crystal  space group  case  functional  result  measured
intermetallic Mg2Cd3Pb4  P4/nmm, tetragonal  -  DFT-r2SCAN  total magnetic moment per atom 0.00 μB per atom  -
La2YbScO6  P21/c  -  DFT-r2SCAN  ΔHf -3.70 eV per atom  -
Mn2NF  I-42d  -  r2SCAN+U  mean atomic volume 14.3 Å3/atom  -
chalcopyrite ZnSiP2  I-42d, tetragonal  -  an optimally tuned hybrid with spin-orbit coupling  computed electronic band gap 2.08 eV  band gap = 2.07 eV (chalcopyrite, pseudodirect)
yttrium platinum germanide (Y2Pt3Ge5)  Ibam, orthorhombic  -  DFT-r2SCAN  ΔHf -0.82 eV per atom  -
PtSi2As2  Cc  -  r2SCAN+rVV10  mean atomic volume 18.3 Å3/atom  -
Sr2SiSe4  P2_1, monoclinic  -  DFT-PBE  total magnetic moment per atom 0.00 μB per atom  -
sodium niobium chloride (NaNbCl6)  R3, rhombohedral  -  r2SCAN+rVV10  mean atomic volume 26.3 Å3/atom  NaNbCl6 (P21/c): volume = 26.04 Å³/atom (diffraction)
Li2MgC2O6  C2/m, monoclinic  -  DFT-r2SCAN  computed electronic band gap 5.29 eV  -
nickel manganese telluride (NiMnTe)  F-43m, cubic  -  DFT-r2SCAN  maximum magnetic moment on an individual atom 4.12 μ_B; saturation magnetization 1.08 T; unsigned degree of spin polarisation at EF 63 %; FM stabilisation energy against the most favourable competing order 9 meV per magnetic atom  -
fluorite CaF2  -  -  DFT-r2SCAN  ρ 3.22 g/cm3; cohesive energy (E_coh) 5.53 eV per atom  density = 3.186 g/cm³ (fluorite, X-ray density), cohesive energy = 1548 kJ/mol (298 K, enthalpy of atomization at 25 C)
Al3NaP2Se2  P-4m2, tetragonal  temperature: 300, doping: 20  scattering in proportion to the density of states in r2SCAN with spin-orbit coupling  thermoelectric power for 10²⁰ electrons/cm³ at 300 K assuming a relaxation time inversely proportional to the density of states -58 uV/K; Seebeck coefficient at 300 K and a hole concentration of 10²⁰ cm⁻³ (scattering rate proportional to the DOS) 365 uV/K  -